crystal, space group, method, result, experiment
PbF4, I4/mmm, HSE06, ΔH_f -1.89 eV atom⁻¹, "formation enthalpy = -941.82 kJ/mol, or -1.9523 eV/atom (tetragonal, 298 K)"
Na2Mn3O6, No. 12, r2SCAN+U, ρ 4.16 g/cc, -
LiCoF4, No. 109, r2SCAN, atomic volume 10.5 Å³/atom, LiCoF4 (P21/c): volume = 10.61 Å³/atom (diffraction)
Hf3AlN, No. 63, r2SCAN, ρ 11.55 g/cc; signed distance to the hull of all other phases (positive above) -35 meV/atom; N(E_F) 0.46 per eV per atom, Hf3AlN (phase not stated): density = 11.2 g/cm³ (ceramic)